Computed values

Crystal, Space group, System, Method, Remark, Result, experimental value
SiSn, No. 8, -, DFT-PBEsol, doubtful, density of states within about 0.2 eV of the Fermi energy 0.071 states/eV per atom, -
Zn4S3Se, No. 160, -, PBE+SOC, -, electron effective mass 0.15 m₀, -
carobbiite (KF), -, -, DFT (LDA), -, Hill-averaged Poisson ratio 0.292; vL (polycrystal) 5.064 km/s; transverse wave speed cT in a polycrystalline solid 2.746 km/s; elastic-constant Debye temperature TD 353.4 K, "Poisson's ratio = 0.274 (298 K), longitudinal speed of sound = 4.63 km/s (rock salt, polycrystal), transverse speed of sound = 2.609 km/s (rock salt, 298 K, Hill average of single-crystal constants, ultrasonic pulse), Debye temperature = 336 K (cubic)"
CrVO3, No. 146, lattice parameters set to TiVO3 values, DFT-PBE, -, magnetic moment per atom 0.5 μB per atom, -
AlBN2, No. 156, -3.6% biaxial (0001) strain at constant perpendicular cell length, WC, -, E_strained − E_unstrained 43.45 meV/atom; average of the two in-plane principal stresses (tension taken as positive) -25.25 GPa, -
wurtzite MgTe, P63mc, "+4.5% biaxial strain in the (10-10) plane, other dimensions held", RPBE, -, E_strained − E_unstrained 28.61 meV/atom; average of the two in-plane principal stresses (tension taken as positive) 2.725 GPa, -
GeSi2O6, No. 5, -3% strain applied along the [100] axis, DFT-PBEsol, doubtful, directionally averaged hole effective mass (harmonic mean) 4.342 m₀, -
demicheleite-(Br) (BiSBr), -, -1.5% (100) biaxial strain, r2SCAN+D4, -, computed smallest valence-to-conduction band gap at the same k-point 2.406 eV, "BiSBr (Pnma): smallest direct gap = 2.03 eV (film, photothermal deflection spectroscopy)"
Ga4AsSb3, Pmm2, -, DFT (r2SCAN), -, length of lattice vector a 4.257 Å; b-axis length 8.525 Å; c 6.003 Å; theoretical density 5.481 g/cm^3; average nearest-neighbor distance 2.561 Å, -
rhombohedral BaTiO3, R3m, +3% uniaxial strain along [0001], rigid-ion Morse (force field), doubtful, cell volume per atom 13 Å³/atom, unstrained BaTiO3 (R3m): volume = 12.84 Å³/atom (diffraction)
Nb4CN3, No. 65, -, DFT-PBEsol, -, density of states within about 0.2 eV of the Fermi energy 0.420 states/eV per atom, -
Pb7SSe3Te3, No. 8, -, DFT-PBEsol, -, cell volume per atom 30 Å³/atom, -